NbZn [P4/mmm, no. 123] | r2SCAN meta-GGA | volume 15.9 Å³ per atom
YbPt₂Si₂ [I4/mmm, no. 139] | DFT (PBEsol) | volume 16.9 Å³ per atom
Sr₃Ca₅N₄Se [Cm, no. 8] | HSE06 hybrid DFT | volume 24.4 Å³ per atom
Cd₂Hg₃S₃Se₂ [Imm2, no. 44] | HSEsol | volume 26.1 Å³ per atom
ZrTiAg [I4mm], -1% uniaxial strain along [100] | PET-OMat-S (machine-learned potential) | volume 19.3 Å³ per atom
YPd₃Al₂ [P6/mmm, no. 191] | PET-OMat-S (machine-learned potential) | volume 17.8 Å³ per atom
Ca₆MgCd₃Al₂ [I4mm, no. 107] | HSE03 | volume 28.2 Å³ per atom
Li₂AgGa₃O₆ [C2/m, no. 12] | HSE06 hybrid DFT | volume 11.2 Å³ per atom
MgCd₄S₂Te₃ [R3m, no. 160] | LDA+U | volume 28.8 Å³ per atom
TlLiMg₃O₄ [Cm, no. 8] | SevenNet-0+D3(BJ) (machine-learned potential) | volume 12.8 Å³ per atom
TiIrGe [F-43m] | vdW-DF3-opt2 | volume 17.3 Å³ per atom
Ta₂W₂Ru [I4/mmm, no. 139] | LAK | volume 16.7 Å³ per atom
LaHfNbO6 [P-31c], -0.5% biaxial strain in the (0001) plane | r2SCAN meta-GGA | volume 14.3 Å³ per atom
TiSi₃C₄ [Amm2, no. 38], uniaxially strained by +0.75% along [010] | r2SCAN meta-GGA | volume 11.1 Å³ per atom
IBr [Cmcm, no. 63] | rVV10 (remark: doubtful: it relaxed to a cell whose proportions differ from the given one's by over 8%) | volume 36.6 Å³ per atom
MgCd3Hg2Te6 [P3m1] | AM05 | volume 34.7 Å³ per atom
RbMg4Sb3 [R-3m] | PET-MAD-S 1.6+D3(BJ) (machine-learned potential) | volume 30.6 Å³ per atom
AuInS₂ [R3̄m, no. 166], uniaxially strained by +2% along [0001] | PET-MAD-S 1.6+D3(BJ) (machine-learned potential) | volume 23.4 Å³ per atom
MgCd3O4 [P-43m] | DFT-LDA | volume 14.4 Å³ per atom
Ti₅Ru [Cmmm, no. 65] | r2SCAN+SOC | volume 16.3 Å³ per atom
Ti4AgZn [P4/mmm] | r2SCAN meta-GGA | volume 16.6 Å³ per atom
Nb₂IrPt₅ [I4/mmm, no. 139], uniaxially strained by -1% along [100] | r2SCAN+SOC | volume 15.5 Å³ per atom
Sr₂CaSbBr₂Cl [P4/mmm, no. 123] | r2SCAN meta-GGA | volume 35.4 Å³ per atom
Y₂BiO₂ [I4/mmm, no. 139], uniaxially strained by +1.5% along [100] | PET-OMat-S (machine-learned potential) | volume 20.7 Å³ per atom
ZnRuAs [P4/nmm] | MACE-MPA-0 (machine-learned potential) | volume 16.5 Å³ per atom
Zn₂HgO₃ [C2/m, no. 12] | r2SCAN meta-GGA | volume 12.0 Å³ per atom
InZr₃ [I4/mmm, no. 139] | DFT (PBEsol) | volume 21.7 Å³ per atom; vs lab value: InZr3 (Pm-3m): volume 22.18 Å³/atom (diffraction)
TaPb₂CGe₂ [I4̄m2, no. 119] | DFT (PBEsol) | volume 22.2 Å³ per atom
IrNiSi₂ [Pmm2, no. 25] | optB88-vdW | volume 13.0 Å³ per atom
Hf₂BSe MAX phase | DFT (PBEsol) | volume 16.4 Å³ per atom
CaNb₂O₅ [Pmmn, no. 59] | DFT (PBEsol) | volume 13.5 Å³ per atom
Be₂ZnHgS₄ [P4̄2m, no. 111], (001)-plane biaxial strain: +0.5% | HSE06 hybrid DFT | volume 18.3 Å³ per atom